Computed values

Q: What does DFT (PBEsol) give for Mg2SnSiN4 (space group Cm) (1 + 1 superlattice)?
A: The electron effective mass is 0.23 electron masses.

Q: What does r2SCAN meta-GGA give for WPt2 (space group Immm)?
A: The density of states within about 0.4 eV of the Fermi level is 0.502 states/eV per atom.

Q: What does DFT (PBEsol) give for monoclinic RbAlAs (space group C2/m, no. 12)?
A: The formation energy is -0.4 eV per atom.

Q: What does r²SCAN+D3(BJ) give for trigonal HfSeTe (space group P-3m1, no. 164)?
A: The density is 7.631 g/cm³, the mean distance to the nearest neighbour is 2.734 Å, the lattice constant a is 3.858 Å, the lattice constant c is 13.00 Å and the mean distance from Hf to its 6 nearest neighbours is 2.771 Å.

Q: What does DFT (PBEsol) give for trigonal AgInSeS (space group P3m1, no. 156) (3 + 3 superlattice)?
A: The density is 6.796 g/cm³, the mean distance to the nearest neighbour is 2.716 Å, the lattice constant a is 3.846 Å, the lattice constant c is 19.10 Å, the mean distance from Se to its 6 nearest neighbours is 2.773 Å and the mean distance from S to its 6 nearest neighbours is 2.692 Å.

Experimentally, ScGa2 (Imma) has a volume of 18.06 Å³/atom (diffraction).
Task: estimate the r2SCAN meta-GGA result for hexagonal ScGa2 (space group P6/mmm, no. 191).
Answer: volume 18 Å³ per atom

Task: estimate the DFT-LDA result for Fe6SiGe (space group P-4m2) (2 + 2 superlattice).
Answer: formation energy -0.2 eV per atom

Q: What does HSE06 hybrid DFT give for tetragonal KRbCu2C4 (space group P4/mmm, no. 123) (1 + 1 superlattice)?
A: The hole mass (harmonic mean over directions) is 1.040 m_e.

Q: What does HSE06 hybrid DFT give for CsKNbVN4 (space group F-43m) (1 + 1 superlattice)?
A: The formation energy is -0.8 eV per atom.

Q: What does DFT (PBEsol) give for monoclinic CrTi2HfN4 (space group Cm, no. 8)?
A: The magnetic moment is 0.1 μB per atom.

Q: What does SevenNet-0 (machine-learned potential) give for orthorhombic Hf2Zr2C3S (space group Cmm2, no. 35) (2 + 2 superlattice)?
A: The formation energy is -1.1 eV per atom.

Q: What does r2SCAN meta-GGA give for tetragonal BaAu2Al2 (space group P4/nmm, no. 129)?
A: The formation energy is -0.6 eV per atom.

Q: What does rSCAN give for cubic Ti6AgAu (space group Pm-3, no. 200) (1 + 1 superlattice) (remark: doubtful: it includes the strain energy of another functional's geometry)?
A: The formation energy is -0.2 eV per atom.

Q: What does WC give for tetragonal TaRhCoCd (space group I-4m2, no. 119)?
A: The density of states within about 0.4 eV of the Fermi level is 0.488 states/eV per atom.

Q: What does DFT (PBEsol) give for tetragonal Ta2RhAuCo2Cd2 (space group P-4m2, no. 115) (1 + 1 superlattice)?
A: The reflectance at 589 nm is 55.52 %, the refractive index at 589 nm is 4.018, the extinction coefficient at 589 nm is 3.309, the refractive index at 193 nm is 1.418 and the extinction coefficient at 193 nm is 1.960.

Q: What does DFT-LDA give for monoclinic Ni6CuAu (space group P2/c, no. 13) (2 + 2 superlattice) (remark: doubtful: it includes the strain energy of another functional's geometry)?
A: The formation energy is 0.1 eV per atom.

Task: estimate the DFT (PBEsol) result for tetragonal FeCo2Pt2Pd3 (space group I4mm, no. 107) (1 + 1 superlattice) (remark: doubtful).
Answer: density of states within about 0.4 eV of the Fermi level 0.992 states/eV per atom and largest spin moment on one atom 2.959 μB

Task: estimate the DFT (PBEsol) result for Sc2InAlN4 (space group Pm).
Answer: volume 13 Å³ per atom

Task: estimate the r2SCAN meta-GGA result for rhombohedral Hf2Au2InGa (space group R3m, no. 160) (1 + 1 superlattice).
Answer: shear modulus (Hill average) 58.92 GPa, Young's modulus (Hill average) 153.8 GPa, Poisson's ratio (Hill average) 0.305, longitudinal speed of sound in a polycrystal 4.135 km/s, transverse speed of sound in a polycrystal 2.188 km/s and elastic Debye temperature 263.8 K

Q: What does DFT (PBEsol) give for cubic Rb2ZrBr6 (space group Fm-3m, no. 225)?
A: The volume is 33 Å³ per atom.

Task: estimate the DFT (PBEsol) result for orthorhombic ZrSnGe2O8 (space group Cmmm, no. 65) (1 + 1 superlattice).
Answer: electron effective mass 0.30 electron masses

Q: What does r2SCAN meta-GGA give for tetragonal SrAlBi2 (space group P4/mmm, no. 123)?
A: The density is 7.471 g/cm³, the mean distance to the nearest neighbour is 3.451 Å, the lattice constant a is 4.973 Å, the lattice constant c is 4.787 Å and the mean distance from Al to its 12 nearest neighbours is 3.473 Å.

Task: estimate the DFT (PBEsol) result for orthorhombic MoPdPt (space group Cmmm, no. 65) (1 + 1 superlattice).
Answer: bulk modulus 259 GPa

Q: What does r2SCAN meta-GGA give for TaNbMo8 (space group P4/n) (2 + 2 superlattice)?
A: The density is 10.74 g/cm³, the mean distance to the nearest neighbour is 2.739 Å, the lattice constant a is 7.121 Å, the lattice constant c is 6.349 Å, the mean distance from Ta to its 8 nearest neighbours is 2.775 Å and the mean distance from Nb to its 8 nearest neighbours is 2.774 Å.

Experimentally, TiSi2 (Fddd) has a = 4.8, b = 8.268, c = 8.552 Å (diffraction, on the paper's own axes) and a density of 4.04 g/cm³ (C54).
Q: What does r2SCAN meta-GGA give for C54 TiSi2 (space group Fddd)?
A: The lattice constant a is 4.776 Å, the lattice constant b is 8.226 Å, the lattice constant c is 8.528 Å, the density is 4.125 g/cm³, the mean distance to the nearest neighbour is 2.529 Å and the mean distance from Ti to its 10 nearest neighbours is 2.669 Å.

Task: estimate the BEEF-vdW result for Y2CuAgO4 (space group P-6m2) (1 + 1 superlattice).
Answer: volume 16 Å³ per atom

Task: estimate the DFT (PBEsol) result for Ag2SiTeSe2 (space group Cmc21).
Answer: onset of strong absorption (10 per μm) 1.667 eV, reflectance at 589 nm 32.35 %, refractive index at 589 nm 3.399, extinction coefficient at 589 nm 0.864, refractive index at 193 nm 1.893 and extinction coefficient at 193 nm 1.847

Q: What does r2SCAN meta-GGA give for monoclinic BaNiSn (space group C2/m, no. 12)?
A: The lattice constant b is 4.430 Å, the density is 6.240 g/cm³, the mean distance to the nearest neighbour is 2.681 Å and the β of the conventional cell is 99.37 °.

Q: What does r²SCAN+rVV10 give for a 2D form of Ni3GeTe2 (two layers, turned 180°, Te over Te)?
A: The density of states within about 0.2 eV of the Fermi level is 0.527 states/eV per atom and the binding energy of the two layers is 0.311 J/m².

Task: estimate the r2SCAN meta-GGA result for orthorhombic PbZrO3 (space group Amm2, no. 38) (remark: doubtful).
Answer: formation energy -2.8 eV per atom

Q: What does rev-vdW-DF2 give for a 2D form of CaTlSCl (two layers, parallel, Tl over Cl) (remark: doubtful)?
A: The electron affinity is 6.3 eV.

Task: estimate the DFT (PBEsol) result for SrNiCuSi (space group P63mc).
Answer: density of states within about 0.4 eV of the Fermi level 0.472 states/eV per atom